{"formula": "orthorhombic Cu2Ni", "sg": "Immm", "case": "(001)-oriented surface, film thickness 11.2 Å", "xc": "PBE", "remark": "doubtful", "density of states within about 0.2 eV of the Fermi level [states/eV per atom]": 0.650}
{"formula": "trigonal Cd3S2Se", "sg": "P3m1", "case": "neutral native Cd interstitial (Cd_i), periodic cell with 36 atoms", "xc": "LDA", "calculated widest gap near the Fermi level [eV]": 0.208, "calculated gap between filled and empty levels [eV]": 0.000}
{"formula": "monoclinic aluminum niobate", "case": "(100)-oriented surface, film thickness 17.5 Å", "xc": "PBE", "mean distance to the nearest neighbour [Å]": 1.873, "distance between the film's outermost nuclei [Å]": 16.11, "shortest distance between two atoms [Å]": 1.785}
{"formula": "hexagonal LaRu3SbSi", "sg": "P-6m2", "case": "(11-20)-oriented surface, film thickness 8.6 Å", "xc": "PBEsol", "surface energy [J/m²]": 1.71}
{"formula": "hcp scandium", "sg": "P63/mmc", "case": "(10-10)-oriented surface, film thickness 8.6 Å", "xc": "PBE", "calculated band gap [eV]": 0.00, "expt.": "bulk Sc (P63/mmc): band gap = 0 eV (a metal, no gap)"}
{"formula": "L12 Fe3Ni", "sg": "Pm-3m", "xc": "PBE", "density of states within about 0.4 eV of the Fermi level [states/eV per atom]": 1.220, "spin polarisation near the Fermi level [%]": -40.23, "largest spin moment on one atom [μB]": 2.528}
{"formula": "Li2AgSb", "sg": "Cmcm", "xc": "PBEsol", "calculated gap between filled and empty levels [eV]": 0.140}
{"formula": "Fe6AlInC2", "sg": "Fm-3m", "xc": "PBEsol", "remark": "doubtful", "mean distance from Al to its 12 nearest neighbours [Å]": 2.659}
{"formula": "hexagonal HfSe4Ta", "sg": "P-6m2", "case": "Br-for-Se substitution (Br_Se) (next to 3 Hf), 1 of 16 replaced", "xc": "PBE+D3(BJ)", "substitution energy [eV]": -0.69}
{"formula": "trigonal Al4As5Ga2P", "sg": "P3m1", "xc": "PET-OMat-S (machine-learned potential)", "shear modulus (Hill average) [GPa]": 40.82, "Young's modulus (Hill average) [GPa]": 101.7, "elastic constant C11 [GPa]": 128.3, "elastic constant C12 [GPa]": 39.90, "elastic constant C13 [GPa]": 31.46, "elastic constant C33 [GPa]": 136.7}
{"formula": "CCsNS", "case": "slab model of the (100) surface, ~8 Å thick, outermost S replaced by O", "xc": "PBE+D3(BJ)", "electron affinity [eV]": 1.08}
{"formula": "tetragonal germanium arsenide", "xc": "PET-MAD-S 1.6 (machine-learned potential)", "formation energy [eV per atom]": 0.10}
{"formula": "tetragonal CsF2K", "sg": "P4/mmm", "case": "(110)-oriented surface, film thickness 5.7 Å", "xc": "WC", "calculated band gap [eV]": 4.68}
{"formula": "hexagonal GaGePt6Si", "sg": "P-6", "xc": "r2SCAN", "density of states within about 0.4 eV of the Fermi level [states/eV per atom]": 0.344}
{"formula": "CuS2", "sg": "Pa-3", "xc": "PBE", "density of states within about 0.4 eV of the Fermi level [states/eV per atom]": 0.503}
{"formula": "rhombohedral AlAsInSb", "sg": "R3m", "xc": "revPBE+D3", "remark": "doubtful", "density of states within about 0.2 eV of the Fermi level [states/eV per atom]": 0.029}